Within r²SCAN, matlockite-type PbIF is found to have an atomic volume of 27.7 Å3/atom. Measurements on it find a volume of 26.33 Å³/atom (293 K, diffraction).

Within r²SCAN, Ta2VPN [Cmcm] is found to have a calculated density of 11.78 g/cm³, an energy relative to the most stable decomposition products of 125 meV/atom, a cohesive energy per atom of 6.72 eV/atom and a density of states at the Fermi level of 0.58 per eV per atom.

UCoGa5 [P4/mmm, #123] was studied in PBE, where its ΔH_f equals -0.32 eV/atom.

Within r²SCAN, La3Sb2Te4 [Pmmn, #59] is found to have a calculated band-gap energy of 0.00 eV.

BaCu2ZrSe4 [C2/m, #12] was studied in r²SCAN+rVV10, where its calculated density equals 5.96 g/cm³, its energy relative to the most stable decomposition products equals -6 meV/atom and its cohesive energy per atom equals 4.70 eV/atom.

Mg5CoO6 [C2/m, #12] (element: Co) was studied in PBEsol+U+V (U and V by linear response), where its largest atomic magnetic moment from PBEsol+U+V equals 2.61 Bohr magnetons.

GdHgIn6 [Fm-3m] was studied in r²SCAN, where its net magnetic moment μ equals 0.00 μB per atom.

Within r²SCAN, tetragonal Na3SbS4 [P-421c] is found to have a calculated density of 2.84 g/cm³, an energy relative to the most stable decomposition products of -20 meV/atom and a cohesive energy per atom of 3.14 eV/atom.

Within r²SCAN+U, tetragonal La4Co3O10 is found to have a calculated density of 7.12 g/cm³, an energy relative to the most stable decomposition products of 24 meV/atom and a density of states at the Fermi level of 0.06 per eV per atom.

Within r²SCAN, BaInPb [P63/mmc, #194] is found to have a calculated density of 7.08 g/cm³, an energy relative to the most stable decomposition products of -17 meV/atom, a cohesive energy per atom of 3.09 eV/atom and a density of states at the Fermi level of 0.11 per eV per atom.

Within r²SCAN+rVV10, Cs2RhCl6 [Fm-3m] is found to have a calculated density of 3.75 g/cm³, an energy relative to the most stable decomposition products of -16 meV/atom and a cohesive energy per atom of 3.26 eV/atom.

MnCr2S4 [C2/m] was studied in r²SCAN+rVV10, where its net magnetic moment μ equals 0.00 μB per atom. Experimentally, MnCr2S4 (Fd-3m) has a saturation moment per atom of 0.1757 μB (single crystal, 1.8 K, SQUID magnetometry).

Tm3Al2 [P42/mnm, #136] was studied in r²SCAN, where its atomic volume equals 24.5 Å3/atom.

PtGaAl [F-43m, #216] was studied in PBEsol, where its calculated density equals 9.42 g/cm³ and its density of states at the Fermi level equals 0.38 per eV per atom.

K3AgAu2Sb2 [C2/m, #12] was studied in HSE06, where its calculated band-gap energy equals 1.40 eV.

LiNiFeO3 [P3m1, #156] was studied in r²SCAN, where its maximum on-site magnetic moment equals 3.77 Bohr magnetons, its saturation magnetization equals 0.00 T and its min(E_non-FM) − E_FM equals -74 meV per magnetic atom.

Within r²SCAN, NdMnReO6 [P21, #4] is found to have an atomic volume of 13.0 Å3/atom.

Within r²SCAN, Co3Al2Si [P-3m1, #164] is found to have an atomic volume of 11.0 Å3/atom.

Within PBEsol+DMFT at 600 K with a fixed double counting, paramagnetic, NbCoPd2 [I4/mmm, #139] (double counting: fixed, kelvin: 600) is found to have a calculated paramagnetic-phase band gap from dynamical mean-field theory of 0.0 eV, a DMFT quasiparticle mass enhancement m*/m_b of 1.8, a γ per formula unit (DMFT) of 16.0 mJ/(mol K²), a largest dynamically screened local magnetic moment along a single axis in the paramagnetic phase (DMFT) of 0.7 Bohr magnetons and a largest DMFT instantaneous on-site magnetic moment (z component) of 1.74 Bohr magnetons.

Within r²SCAN+rVV10, NaMnCrO4 [P21/m, #11] is found to have a ΔH_f of -2.26 eV/atom.

Within r²SCAN+U, Cs2KCrF6 [Fm-3m, #225] is found to have a calculated density of 4.30 g/cm³ and an energy relative to the most stable decomposition products of -57 meV/atom.

Within PBE, TiVAlB6 [P-6m2, #187] is found to have an atomic volume of 8.2 Å3/atom.

ZnZr(BO3)2 [R-3, #148] was studied in r²SCAN, where its net magnetic moment μ equals 0.00 μB per atom.

MnNbCl6 [C2/c, #15] was studied in r²SCAN+U+rVV10 (remark: the magnetic order is undecided), where its net magnetic moment μ equals 0.50 μB per atom.

Within HSE06, MgZnO2 [Cm, #8] is found to have an atomic volume of 11.9 Å3/atom.

BaCo4S4 [I4/m, #87] (double counting: fixed, kelvin: 600) was studied in PBEsol+DMFT at 600 K with a fixed double counting, where its share of the density of states projected onto magnetic ions at the poorer gap edge in dynamical mean-field theory (0 if there is no gap or a wide band sets it) equals 0.0 %.

Within r²SCAN+rVV10, VO2F [C2, #5] is found to have a ΔH_f of -2.61 eV/atom.

Within PBE, ferruccite (NaBF4) is found to have an atomic volume of 12.8 Å3/atom. In the lab, it shows a volume of 12.11 Å³/atom (diffraction).

Within r²SCAN, IrPt2B2H [P63/mmc, #194] (NM calculation) is found to have an atomic volume of 10.6 Å3/atom.

Li2ZnSiO4 [Pmn21] was studied in DD-r²SCANH with spin-orbit coupling, where its calculated band-gap energy equals 7.97 eV.

V3O5 [Cmcm] was studied in r²SCAN, where its atomic volume equals 11.0 Å3/atom. Experiment gives V3O5 (C2/c) a volume of 10.17 Å³/atom (diffraction).

Within r²SCAN, NaCuS [Fddd, #70] is found to have a calculated band-gap energy of 2.07 eV.